First-principles data

At the rSCAN level, LaGaAl₂Sb₄ (space group Cm, no. 8) shows a density of states within about 0.2 eV of the Fermi level of 0.062 states/eV per atom. At the PET-MAD-S 1.6 (machine-learned potential) level, Ge₅C₃ (space group P4̄3m, no. 215) shows a volume of 14 Å³ per atom. At the DFT (PBE) level, Hf₂ZrNbN₄ (space group P2/m, no. 10) shows a formation energy of -1.6 eV per atom. According to DFT-LDA, ordered Ca₀.₅Ba₀.₅ZrO₃ (space group Amm2, no. 38) has a formation energy of -3.8 eV per atom. According to RPBE, Cs₂BaZrS₄ (space group P3̄m1, no. 164) has a density of states within about 0.2 eV of the Fermi level of 1.050 states/eV per atom. According to DFT (PBE), VNbO₄ (space group I4₁md, no. 109) (NM calculation) (remark: doubtful: it includes the strain energy of another functional's geometry) has an energy relative to the ferromagnetic start of 436.5 meV per V atom. According to DFT (r2SCAN), PbTiO3 (space group R3m) has a volume of 13 Å³ per atom. When PbTiO3 (P4mm) is measured, the volume is 12.68 Å³/atom (298 K, diffraction). According to DFT-LDA, ZnSnSi₂O₇ (space group C2, no. 5) has a calculated smallest direct gap of 2.918 eV. According to PET-OMAD-S (machine-learned potential), WTiRh₃Al₇ (space group P312, no. 149) has a formation energy of -0.4 eV per atom. According to DFT (PBEsol), CoAg (space group P6̄m2, no. 187) (remark: without LO-TO splitting) has a highest zone-center phonon frequency of 230 cm⁻¹. According to DFT (PBEsol), La₂Ag₂ZnSn (space group Pc, no. 7) has a mean distance from the Ag site to its 3 nearest neighbours of 2.727 Å. At the DFT (r2SCAN) level, L12 Pt₃Sn (space group Pm3̄m, no. 221) (at p = 2.5 GPa) (remark: without LO-TO splitting) shows a highest zone-center phonon frequency of 177 cm⁻¹. According to DFT (PBE), a sheet of Cd2SSe (remark: doubtful) has an ionization potential of 4.9 eV. According to rVV10, CuBi₂AlSe₅ (space group P3m1, no. 156) has a density of states within about 0.2 eV of the Fermi level of 0.083 states/eV per atom. According to DFT (PBEsol), a sheet of SnHfSSe₃ (remark: doubtful) has a work function of 5.8 eV. According to PBE+D3(BJ), HfPt₂Se₆ (space group C2/m, no. 12) (remark: without LO-TO splitting) has a highest zone-center phonon frequency of 230 cm⁻¹. According to DFT (PBE), Mn₄Co₄CN (space group P4/mmm, no. 123) has a density of states at the Fermi level of 0.988 states/eV per atom, a spin polarisation near the Fermi level of -43.09 % and a largest spin moment on one atom of 2.270 μB. According to DFT (PBEsol), Mg₅ZnS₆ (space group C2/m, no. 12) ([100] axis strained uniaxially by -1%) has a mean electron effective mass of 0.38 electron masses. At the DFT (r2SCAN) level, Mn₃Fe₄CdO₁₂ (space group C2/m, no. 12) shows a net magnetic moment of 0.2 μB per atom. At the DFT (r2SCAN) level, ordered Sc₀.₂₅Ga₀.₂₅Al₀.₅N (space group Pm, no. 6) shows a density of 4.019 g/cm³, a mean distance to the nearest neighbour of 1.916 Å, a lattice constant a of 5.151 Å, a lattice constant b of 3.220 Å, a lattice constant c of 5.597 Å and a β of the conventional cell of 90.18 °. At the DFT (PBEsol) level, forsterite (Mg₂SiO₄) shows a hole mass (harmonic mean over directions) of 2.101 m_e. According to PET-OMAD-S (machine-learned potential), Sn6SSe3Te2 (space group Pm) has a formation energy of -0.4 eV per atom. At the DFT (r2SCAN) level, YLiOSe (space group P3m1) shows a mean electron effective mass of 0.82 electron masses. At the LDA (VWN) level, h-BN (under biaxial strain of +1.2% in the (0001) plane) shows a calculated band gap of 3.3 eV. In the lab, unstrained BN (hexagonal, P63/mmc) shows a band gap of 5.95 eV (single crystal, direct).